DFT results

[HSE] Sr5Cu in P4/mmm: energy of formation = 0.0 eV per atom
[HSE] zinc blende mercury(II) telluride (remark: doubtful: it includes the strain energy of another functional's geometry): energy of formation = -0.3 eV per atom [lab value: formation enthalpy = -32.2 kJ/mol (cubic, 298 K)]
[LDA] CuScTe2 in I-42d: mean electron mass = 1.39 electron masses
[HSE06+D3(BJ)] Ca2CrO3Br in P4/nmm (remark: not the ground state): volume = 15 Å³ per atom
[EAM (force field)] C11b Ti2Pd: volume = 17 Å³ per atom [lab value: volume = 16.00 Å³/atom (diffraction)]
[r²SCAN] Al3Sb2Se in Immm, fixed Sc3Sb2Se cell: bulk modulus = 50 GPa
[GGA-PBEsol] CaZn in Pm-3m: elastic constant C44 = 32.59 GPa, Poisson's ratio (Hill average) = 0.233, longitudinal speed of sound in a polycrystal = 4.322 km/s, transverse speed of sound in a polycrystal = 2.549 km/s, elastic Debye temperature = 293.1 K
[r²SCAN] full-Heusler ZrCo2Ga in Fm-3m: volume = 14 Å³ per atom